Calculated properties

crystal & symmetry & theory & remark & result & expt. \\
\hline
tetragonal MnCoSi4 & I4/m, No. 87 & r2SCAN & - & largest atomic moment 3.06 μB; magnetisation 0.13 T; size of the spin polarisation at Fermi level 11 %; lead of parallel spins over the best other order -19 meV per magnetic atom & - \\
trigonal K3Ca(BO3)2 & P-3m1, No. 164 & r2SCAN & the magnetic order is undecided & largest atomic moment 0.11 μB; magnetisation 0.06 T & - \\
tetragonal Tl2VF5 & P4/mmm, No. 123 & r2SCAN & - & largest atomic moment 1.52 μB; magnetisation 0.00 T; lead of parallel spins over the best other order -16 meV per magnetic atom & - \\
hexagonal Cr2Pt2AlGe & P-6m2, No. 187 & r2SCAN & - & largest atomic moment 3.40 μB; magnetisation 0.00 T; size of the spin polarisation at Fermi level 0.00 %; lead of parallel spins over the best other order -208 meV per magnetic atom & - \\
tetragonal CaFe2As2 & I4/mmm, No. 139 & r2SCAN & - & largest atomic moment 2.80 μB; magnetisation 0.00 T; size of the spin polarisation at Fermi level 0.00 %; lead of parallel spins over the best other order -141 meV per magnetic atom & ordered moment 0.8 μB (for Fe) \\
cubic UMn & Fd-3m, No. 227 & PBEsol & - & largest atomic moment 1.96 μB; magnetisation 0.38 T; size of the spin polarisation at Fermi level 90 % & - \\
monoclinic Fe2Ni8Ge & C2/m, No. 12 & r2SCAN & - & largest atomic moment 3.08 μB; magnetisation 1.01 T; size of the spin polarisation at Fermi level 49 %; lead of parallel spins over the best other order 10 meV per magnetic atom & - \\
orthorhombic Sr2La2Cu3FeO10 & Pbam, No. 55 & r2SCAN+U & - & largest atomic moment 3.82 μB; magnetisation 0.00 T; size of the spin polarisation at Fermi level 0.00 %; lead of parallel spins over the best other order -137 meV per magnetic atom & - \\
orthorhombic Sr2CoO3 & Immm, No. 71 & r2SCAN+rVV10 & the magnetic order is undecided & largest atomic moment 1.33 μB; magnetisation 0.20 T; lead of parallel spins over the best other order -1 meV per magnetic atom & - \\
monoclinic LaCrSbO6 & Cc, No. 9 & r2SCANh & - & largest atomic moment 1.67 μB; magnetisation 0.00 T; lead of parallel spins over the best other order -2 meV per magnetic atom & - \\
rhombohedral Zr2MnFe3 & R-3m, No. 166 & r2SCAN & - & largest atomic moment 2.88 μB; magnetisation 0.91 T; size of the spin polarisation at Fermi level 14 %; lead of parallel spins over the best other order 88 meV per magnetic atom & - \\
D03-ordered Fe3Al & - & r2SCAN & - & largest atomic moment 2.64 μB; magnetisation 1.79 T; size of the spin polarisation at Fermi level 71 %; lead of parallel spins over the best other order 121 meV per magnetic atom & ordered moment 2.14 μB (ordered bcc, for Fe, Fe site with eight Fe neighbours), saturation magnetisation 1.4 T \\
tetragonal Ba3CoO5 & I4/mcm, No. 140 & r2SCAN & the magnetic order is undecided & largest atomic moment 2.93 μB; magnetisation 0.38 T; lead of parallel spins over the best other order -2 meV per magnetic atom & - \\
tetragonal DyTiSi & P4/nmm, No. 129 & r2SCAN & 4f moments left out & largest atomic moment 0.69 μB; magnetisation 0.09 T; size of the spin polarisation at Fermi level 29 %; lead of parallel spins over the best other order 37 meV per magnetic atom & ordered moment 9.4 μB (for Dy, give or take 0.3, at 2 K, by neutron diffraction, on a powder) \\
orthorhombic Sc5Nb2C7 & Cmmm, No. 65 & PBEsol & the magnetic order is undecided & largest atomic moment 0.07 μB; magnetisation 0.09 T; size of the spin polarisation at Fermi level 31 % & - \\
monoclinic BaFe(PO4)2 & C2/m, No. 12 & r2SCAN+U & the magnetic order is undecided & largest atomic moment 3.77 μB; magnetisation 0.29 T; size of the spin polarisation at Fermi level 92 %; lead of parallel spins over the best other order 2 meV per magnetic atom & - \\